How well do first-principles methods describe NaIO3 (Pnma)?

Formation energy: lab: -481.8 kJ/mol, or -0.9987 eV/atom (formation enthalpy, 298.15 K, National Bureau of Standards evaluation of thermochemical measurements); -482 kJ/mol, or -0.999 eV/atom (formation enthalpy, 298 K); -481.79 kJ/mol, or -0.99868 eV/atom (formation enthalpy, 298 K); -480 kJ/mol, or -0.995 eV/atom (formation enthalpy, rhombic, 298 K) | calculated: GGA-PBE -0.871 eV/atom; r²SCAN+rVV10 -1.011 eV/atom; GGA-PBEsol -1.006 eV/atom; MACE-MPA-0 (machine-learned potential) -1.114 eV/atom; HSE -0.839 eV/atom; r²SCAN -0.956 eV/atom
Density: lab: 4.277 g/cm³ (orthorhombic); 4.28 g/cm³ (orthorhombic, 298 K); 4.27 g/cm³ (288 to 298 K); 4.4 g/cm³ (orthorhombic) | calculated: HSE 4.311 g/cm³; r²SCAN 4.45 g/cm³; r²SCAN+rVV10 4.6 g/cm³; GGA-PBE 4.12 g/cm³
Volume: lab: 14.94 Å³/atom (diffraction) | calculated: r²SCAN 14.78 Å³/atom; GGA-PBEsol 14.51 Å³/atom; GGA-PBE 15.94 Å³/atom; MACE-MPA-0 (machine-learned potential) 15.65 Å³/atom; HSE 15.24 Å³/atom; r²SCAN+rVV10 14.3 Å³/atom